lutetium nickel osmium hydride LuNiOsH6 [R3m, No. 160] / DFT-r2SCAN / volume 8.8 Å³/atom
SrSiHF7 [P1, No. 1] / DFT-r2SCAN / volume 13.3 Å³/atom
ThBeBH [P3m1, No. 156] / DFT-r2SCAN / volume 12.5 Å³/atom
nickel hydride NiH [Fm-3m, No. 225] / DFT-r2SCAN / volume 6.2 Å³/atom
cadmium tin bromide CdSn2Br6 [C2/m, No. 12] / r2SCAN+rVV10 / volume 29.2 Å³/atom
cesium selenide Cs2Se3 [Cmc2_1, No. 36] / r2SCAN+rVV10 / volume 37.0 Å³/atom; vs expt.: volume = 37.86 Å³/atom (diffraction)
Ag3IBr3Cl [C2/m] / r2SCAN+rVV10 / volume 26.5 Å³/atom
calcium nickel oxide Ca4NiO6 [R-3c, No. 167] / DFT-r2SCAN / volume 12.0 Å³/atom
potassium zinc rhenium nitride KZn2ReN4 [P3, No. 143] / DFT-r2SCAN / volume 16.3 Å³/atom
LiBCl4 [I-4, No. 82] / r2SCAN+rVV10 / volume 22.1 Å³/atom
LiHF2 [R-3m, No. 166] / r2SCAN+rVV10 / volume 8.1 Å³/atom
ZrTeS2 [P2_1/m, No. 11] / r2SCAN+rVV10 / volume 23.3 Å³/atom
rubidium indium molybdenum oxide RbInMo2O8 [P-3, No. 147] / r2SCAN+rVV10 / volume 17.2 Å³/atom; vs expt.: RbInMo2O8 (P-3m1): volume = 18.62 Å³/atom (diffraction)
Ta2Mn3OsC [P4/mmm] / DFT-r2SCAN / volume 13.2 Å³/atom
Bi2AsS2 [C2/m, No. 12] / optB86b-vdW / volume 25.6 Å³/atom
NaNbO2F2 [Pc, No. 7] / r2SCAN+rVV10 / volume 13.0 Å³/atom
bismuth iron oxide BiFeO4 [Cmmm, No. 65] / DFT-r2SCAN / volume 12.0 Å³/atom
Lu2CCl2 [P3m1, No. 156] / r2SCAN+rVV10 / volume 20.0 Å³/atom
cesium strontium hydride Cs2SrH4 [I4/mmm, No. 139] / r2SCAN+rVV10 / volume 25.5 Å³/atom
ordered ZnSiSb0.75As1.25 [P1, No. 1] / DFT-r2SCAN / volume 23.6 Å³/atom
Ca-Pd-Al compound Ca2Pd2Al [Immm, No. 71] / DFT-r2SCAN / volume 21.8 Å³/atom
MgSnGeO5 [C2/c, No. 15] / DFT-HSE06 / volume 12.9 Å³/atom
palladium hydride Pd3H2 [P-3m1, No. 164] / r2SCAN+rVV10 / volume 9.8 Å³/atom
Ni3Ga2Ge [P6/mmm] / DFT-r2SCAN / volume 13.9 Å³/atom